DFT results

Within HSE06, disodium cyanamide (Na₂CN₂) [C2/m, No. 12] is found to have a calculated VBM–CBM gap of 4.2 eV.
Pd₆CuAg₂Zn₃ [P1̄, No. 2] was studied in PBEsol, where its aggregate compressional wave velocity V_P equals 4.550 km/s, its v_t (polycrystal) equals 2.046 km/s and its elastic Debye temperature θ_D equals 282.7 K.
Within PBEsol, kesterite-type Cu₂ZnGeTe₄ (+1% biaxial strain parallel to (110)) is found to have a min. optical phonon freq. at Γ (imag. as negative) of 54.38 cm^-1.
AgTaCl₆ [R3̄, No. 148] was studied in PBEsol (remark: doubtful), where its directionally averaged hole effective mass (harmonic mean) equals 2.672 mₑ.
Within bond-order (force field), wurtzite CdTe [P63mc] (-0.5% uniaxial strain along [0001]) is found to have a min. optical phonon freq. at Γ (imag. as negative) of 46.53 cm^-1.
Within LDA, silver iron sulfide (AgFeS₂) [I4̄, No. 82] (remark: doubtful: the gap is so narrow that the bands may be crossed or inverted) is found to have a calculated VBM–CBM gap of 0.1 eV. Experimentally, AgFeS2 (I-42d) has a band gap of 0.88 eV (nanostructure, optical measurements on nanowire ensembles).
Within PET-MAD-S 1.6 (machine-learned potential), TiTa₂Ru [Immm, No. 71] is found to have a mean atomic volume of 16 Å³/atom.
Within PBEsol, HfGe₃Si₂N₈ [R3m, No. 160] (remark: doubtful) is found to have a directionally averaged lattice thermal conductivity κ_L at 300 K of 10.78 W m⁻¹ K⁻¹, a lattice thermal conductivity κ_L along c at 300 K of 9.893 W m⁻¹ K⁻¹ and a mean phonon thermal conductivity κ_ph at 300 K, excluding phonon-isotope scattering of 10.95 W m⁻¹ K⁻¹.